Compound, Space group, Case, Theory, Remark, Top optical phonon [cm-1], measured
CsCl-type LiHg, No. 221, uniaxial strain ∥ [110]: +0.75%, PBEsol, without LO-TO splitting, 282, -
NaTlSb2Se4, No. 12, uniaxial strain ∥ [001]: +2%, PBEsol, without LO-TO splitting, 176, -
ordered Ge0.75Si0.25, No. 12, -, Tersoff (force field), without LO-TO splitting, 496, -
CrCo2NiB4, No. 6, -, MACE-MPA-0 (machine-learned potential), without LO-TO splitting, 700, -
ordered Si0.5Ge0.5, No. 166, -, r2SCAN, without LO-TO splitting, 476, "Si0.5Ge0.5 (diamond-type random alloy, Fd-3m): highest zone-centre phonon = 490 cm⁻¹ (film, 300 K, Raman scattering)"
TiNbRuCo, P4mm, -, PET-OMat-S (machine-learned potential), without LO-TO splitting, 296, -
rutile TiO2, No. 136, -, PET-MAD-S 1.6 (machine-learned potential), without LO-TO splitting, 781, "highest zone-centre phonon = 826 cm⁻¹ (rutile, Raman-active B2g mode)"
alpha-NiS, -, uniaxial strain ∥ [1-100]: +1%, PBEsol, without LO-TO splitting, 290, unstrained NiS (R3m): highest zone-centre phonon = 370 cm⁻¹ (Raman)
CoNiAl2, P4/mmm, -, LDA, without LO-TO splitting, 397, -
TaPbS2, No. 194, -, PBE, without LO-TO splitting, 376, -
cubic SrZrO3, No. 221, P = 6 GPa, rigid-ion Morse (force field), without LO-TO splitting, 936, -
L10 FePt, P4/mmm, "+1.6% biaxial strain in the (001) plane, other dimensions held", MEAM (force field), without LO-TO splitting, 206, -
GeAl2, No. 164, -, PBEsol, without LO-TO splitting, 296, -
InS, No. 58, biaxially strained by +1.2% in the (100) plane, MACE-MPA-0 (machine-learned potential), doubtful: it relaxed to a cell whose proportions differ from the given one's by over 8%; without LO-TO splitting, 299, "unstrained InS (Pnnm): highest zone-centre phonon = 317.6 cm⁻¹ (single crystal, 300 K, Raman scattering)"
PdPt3, Pmmm, -, PET-OMat-S (machine-learned potential), without LO-TO splitting, 192, -
ordered CdS0.75Se0.25, No. 156, -, PBEsol, without LO-TO splitting, 292, -
ScRh3C, Pm-3m, on the lattice of ErRh3C, SevenNet-l3i5 (machine-learned potential), without LO-TO splitting, 277, -
zinc-blende CdTe, F-43m, -, PBE+D3(BJ), without LO-TO splitting, 142, highest zone-centre phonon = 141 cm⁻¹ (Raman scattering)
MnFe4Ni11, No. 8, -, MEAM (force field), without LO-TO splitting, 297, -
Sc4AlN5, I4/mmm, at 10 GPa, PBE, without LO-TO splitting, 774, -
InCu3O2, No. 64, -, SevenNet-0 (machine-learned potential), without LO-TO splitting, 634, -
Pb6ZnSe7, No. 166, -, GFN1-xTB (tight binding), without LO-TO splitting, 190, -
wurtzite ZnO, P63mc, "+2% uniaxial strain along [1-100], other dimensions held", SevenNet-l3i5 (machine-learned potential), without LO-TO splitting, 497, "unstrained ZnO (P63mc): highest zone-centre phonon = 551.7 cm⁻¹ (single crystal, 10 K, inelastic neutron scattering)"
ordered Cd0.5Zn0.5Se0.5Te0.5, No. 156, -, Stillinger-Weber (force field), without LO-TO splitting, 298, -